At the PBE level, ordered AlSb0.5As0.5 (R3m) ((0001) biaxial strain, ε = -1.6%) shows a lattice constant a of 4.163 Å, a lattice constant c of 20.94 Å, a density of 3.974 g/cm³, a mean distance to the nearest neighbour of 2.528 Å, a shortest distance from Al to its first shell of neighbours of 2.485 Å and a longest distance from Al to its first shell of neighbours of 2.686 Å.
According to PBE, ordered W0.75Mo0.25 (P2/m) has a lattice constant a of 2.755 Å, a lattice constant b of 4.492 Å, a lattice constant c of 5.278 Å, a density of 16.71 g/cm³, a mean distance to the nearest neighbour of 2.752 Å and a β of the conventional cell of 100.0 °.
At the PBEsol level, CdCsBr3 (P6_3/mmc) shows a lattice constant a of 7.619 Å, a lattice constant c of 6.705 Å, a density of 4.779 g/cm³, a mean distance to the nearest neighbour of 2.977 Å, a shortest distance from Cd to its first shell of neighbours of 2.769 Å and a longest distance from Cd to its first shell of neighbours of 2.769 Å. In the lab, it shows a = 7.681, c = 6.726 Å and a density of 4.77 g/cm³ (hexagonal).
According to PBEsol, CaCu5-type Ni5Th has a lattice constant a of 4.870 Å, a lattice constant c of 3.935 Å, a density of 10.79 g/cm³, a mean distance to the nearest neighbour of 2.484 Å, a shortest distance from Th to its first shell of neighbours of 2.812 Å and a longest distance from Th to its first shell of neighbours of 3.131 Å. Measurements on Ni5Th (P6/mmm) find a = 4.929, c = 3.999 Å (diffraction).
According to PBE, ordered HgSe0.25Te0.75 (P-43m) (-1.2% [111] uniaxial strain) has a lattice constant a of 6.552 Å, a density of 7.465 g/cm³, a mean distance to the nearest neighbour of 2.792 Å, a shortest distance from Se to its first shell of neighbours of 2.750 Å, a longest distance from Se to its first shell of neighbours of 2.765 Å and a mean transverse strain of 0.363 %.
At the PBE level, ordered Zr0.5Ti0.5O2 (P-4m2) (under 8 GPa pressure) shows a lattice constant a of 3.478 Å, a lattice constant c of 5.138 Å, a density of 5.426 g/cm³, a mean distance to the nearest neighbour of 1.985 Å, a shortest distance from Ti to its first shell of neighbours of 1.956 Å and a longest distance from Ti to its first shell of neighbours of 1.956 Å. In experiments on Zr0.5Ti0.5O2 (orthorhombic, Pbcn) at ambient pressure, the density is 5.15 g/cm³ (theoretical density from unit cell).
At the PBEsol level, ScNbBe2Si2 (P-3m1) (under 4 GPa pressure) shows a lattice constant a of 3.649 Å, a lattice constant c of 6.843 Å, a density of 4.462 g/cm³, a mean distance to the nearest neighbour of 2.300 Å and a mean distance from the Nb site to its 12 nearest neighbours of 2.673 Å.
According to PBE, YLaS3 (P3m1) (+2.4% [0001] uniaxial strain) has a lattice constant a of 4.490 Å, a lattice constant c of 7.282 Å, a density of 4.233 g/cm³, a mean distance to the nearest neighbour of 2.800 Å, a shortest distance from S to its first shell of neighbours of 2.676 Å and a longest distance from S to its first shell of neighbours of 3.760 Å.
According to PBEsol, AsGa2AlN4 (P-4m2) (under 9 GPa pressure) has a lattice constant a of 3.155 Å, a lattice constant c of 9.263 Å, a density of 5.356 g/cm³, a mean distance to the nearest neighbour of 1.928 Å, a shortest distance from As to its first shell of neighbours of 2.115 Å and a longest distance from As to its first shell of neighbours of 2.115 Å.
According to PBEsol, IrRu4 (Cm) (-3% [010] uniaxial strain) has a lattice constant a of 9.794 Å, a lattice constant b of 2.619 Å, a lattice constant c of 10.36 Å, a density of 14.95 g/cm³, a mean distance to the nearest neighbour of 2.618 Å and a shortest distance from Ir to its first shell of neighbours of 2.619 Å.
According to PBEsol, Pt2Si (P63/mmc) (at 12 GPa) has a lattice constant a of 4.093 Å, a density of 16.77 g/cm³, a mean distance to the nearest neighbour of 2.495 Å, a shortest distance from Pt to its first shell of neighbours of 2.363 Å and a change in volume of -5.471 %. When Pt2Si (α, ZrH2 type, I4/mmm) at ambient pressure is measured, the density is 15.196 g/cm³ (at 34 at.% Si, X-ray density).
At the PBEsol level, ZnSiO3 (R32) (+1% biaxial strain in the (0001) plane) shows a lattice constant a of 4.965 Å, a lattice constant c of 12.71 Å, a density of 5.195 g/cm³, a mean distance to the nearest neighbour of 1.845 Å, a shortest distance from O to its first shell of neighbours of 1.796 Å and a longest distance from O to its first shell of neighbours of 1.957 Å. As measured, unstrained ZnSiO3 (amorphous) has a density of 3.86 g/cm³ (glass).
At the PBE level, VAl3O6 (R3) shows a lattice constant a of 4.892 Å, a lattice constant c of 13.32 Å, a density of 4.111 g/cm³, a mean distance to the nearest neighbour of 1.890 Å, a shortest distance from Al to its first shell of neighbours of 1.862 Å and a longest distance from Al to its first shell of neighbours of 2.027 Å.
According to PBE+D3(BJ), AlAuI4 (R-3m) has a lattice constant a of 4.093 Å, a lattice constant c of 38.48 Å, a density of 6.528 g/cm³ and a mean distance to the nearest neighbour of 2.901 Å.
According to PBE+D3(BJ), MnReS4 (P-1) (-1.5% uniaxial strain along [001]) has a lattice constant a of 6.197 Å, a lattice constant b of 6.210 Å, a lattice constant c of 6.237 Å, a density of 6.124 g/cm³, a mean distance to the nearest neighbour of 2.281 Å and a shortest distance from S to its first shell of neighbours of 2.231 Å.
According to PBEsol, Zr2BiAuO6 (P4/mmm) (under 3 GPa pressure) has a lattice constant a of 4.001 Å, a lattice constant c of 8.338 Å, a density of 8.515 g/cm³, a mean distance to the nearest neighbour of 2.185 Å, a shortest distance from Zr to its first shell of neighbours of 2.035 Å and a longest distance from Zr to its first shell of neighbours of 2.105 Å.
At the PBE+D3(BJ) level, SnSSe (P2/m) shows a lattice constant a of 5.929 Å, a lattice constant b of 3.757 Å, a lattice constant c of 6.491 Å, a density of 5.277 g/cm³, a mean distance to the nearest neighbour of 2.638 Å and a β of the conventional cell of 90.62 °.
According to PBE, Bi4MnNa3K6 (P6_3/mmc) has a lattice constant a of 10.48 Å and a lattice constant c of 10.85 Å.
At the PBEsol level, argutite (GeO2) (under 5 GPa pressure) shows a lattice constant a of 4.388 Å, a lattice constant c of 2.877 Å, a density of 6.274 g/cm³, a mean distance to the nearest neighbour of 1.878 Å, a shortest distance from Ge to its first shell of neighbours of 1.878 Å and a longest distance from Ge to its first shell of neighbours of 1.896 Å. In experiments on GeO2 (argutite (tetragonal), P42/mnm) at ambient pressure, a = 4.395, c = 2.852 Å. In experiments on GeO2 (rutile, P42/mnm) at ambient pressure, the density is 6.2777 g/cm³ (298 K, X-ray density).
At the PBE+D3(BJ) level, ordered GaTe0.5Se0.5 (P-6m2) (under 1 GPa pressure) shows a lattice constant a of 3.911 Å, a lattice constant c of 15.80 Å, a density of 5.489 g/cm³, a mean distance to the nearest neighbour of 2.500 Å, a shortest distance from Ga to its first shell of neighbours of 2.417 Å and a longest distance from Ga to its first shell of neighbours of 2.630 Å.
According to PBEsol, HfZrO4 (I41/a) has a lattice constant a of 5.048 Å, a lattice constant c of 10.31 Å, a density of 8.439 g/cm³, a mean distance to the nearest neighbour of 2.060 Å, a shortest distance from Zr to its first shell of neighbours of 2.078 Å and a longest distance from Zr to its first shell of neighbours of 2.078 Å.
At the PBE level, AlCu2Ru (P4/mmm) shows a lattice constant a of 3.059 Å, a lattice constant c of 5.568 Å, a density of 8.132 g/cm³ and a mean distance to the nearest neighbour of 2.559 Å.
According to PBEsol, ordered Ge0.25Si0.75O2 (P-4) ((001) biaxial strain, ε = +2.4%) has a lattice constant a of 5.089 Å, a lattice constant c of 7.350 Å, a density of 2.485 g/cm³, a mean distance to the nearest neighbour of 1.635 Å, a shortest distance from O to its first shell of neighbours of 1.626 Å and a longest distance from O to its first shell of neighbours of 1.735 Å.
At the LDA level, HfZrAl (Ima2) shows a lattice constant a of 5.185 Å, a lattice constant b of 6.713 Å, a lattice constant c of 6.719 Å, a density of 8.427 g/cm³ and a mean distance to the nearest neighbour of 2.771 Å.
According to PBEsol, akimotoite (MgSiO3) (R-3) ((0001) biaxial strain, ε = +3%) has a lattice constant a of 4.890 Å, a lattice constant c of 13.40 Å, a density of 3.603 g/cm³, a mean distance to the nearest neighbour of 1.850 Å, a shortest distance from Mg to its first shell of neighbours of 2.032 Å and a longest distance from Mg to its first shell of neighbours of 2.204 Å. In experiments on unstrained MgSiO3 (R-3), a = 4.729, c = 13.561 Å (single crystal, single-crystal X-ray diffraction). In experiments on unstrained MgSiO3 (akimotoite, R-3), the density is 3.8 g/cm³.
According to rev-vdW-DF2, ordered Sn0.5Ge0.5O (Cmc2_1) has a lattice constant a of 4.700 Å, a lattice constant b of 4.900 Å, a lattice constant c of 11.48 Å, a density of 5.613 g/cm³ and a mean distance to the nearest neighbour of 1.985 Å.
At the r2SCAN+rVV10 level, Ge4SSe2Te (Pm) shows a lattice constant a of 4.581 Å, a lattice constant b of 3.844 Å, a lattice constant c of 11.00 Å, a density of 5.212 g/cm³, a mean distance to the nearest neighbour of 2.527 Å and a β of the conventional cell of 90.64 °.
At the r²SCAN level, VTaTiSi6 (P2) ((100) biaxial strain, ε = +2%) shows a lattice constant a of 4.665 Å, a lattice constant b of 6.607 Å, a lattice constant c of 4.782 Å, a density of 5.848 g/cm³, a mean distance to the nearest neighbour of 2.556 Å and a shortest distance from Si to its first shell of neighbours of 2.528 Å.
According to PBEsol, tetragonal RuSrO3 (I4/mcm) has a lattice constant a of 5.483 Å, a lattice constant c of 7.911 Å, a density of 6.610 g/cm³, a mean distance to the nearest neighbour of 2.085 Å, a shortest distance from O to its first shell of neighbours of 1.973 Å and a longest distance from O to its first shell of neighbours of 1.978 Å. As measured, RuSrO3 (orthorhombic perovskite, Pnma) has a density of 6518 kg/m³.
According to PBEsol, ordered SnS1.25Se0.75 (Cm) ((100) biaxial strain, ε = -3%) has a lattice constant a of 12.86 Å, a lattice constant b of 7.325 Å, a lattice constant c of 7.153 Å, a density of 5.133 g/cm³, a mean distance to the nearest neighbour of 2.581 Å and a shortest distance from S to its first shell of neighbours of 2.549 Å.
According to PBEsol, Ta2O5 (Cmmm) (under 7.5 GPa pressure) has a lattice constant a of 3.804 Å, a lattice constant b of 12.87 Å, a lattice constant c of 3.833 Å, a density of 7.821 g/cm³, a mean distance to the nearest neighbour of 1.917 Å and a shortest distance from O to its first shell of neighbours of 1.884 Å. Experimentally, Ta2O5 (rhombic) at ambient pressure has a density of 8.2 g/cm³.
According to PBEsol, a freestanding sheet of ordered Zr0.5Ti0.5Se2 has a lattice constant a of 3.609 Å, a lattice constant b of 6.256 Å, a mean distance to the nearest neighbour of 2.576 Å and a height between the outermost atoms of 3.184 Å.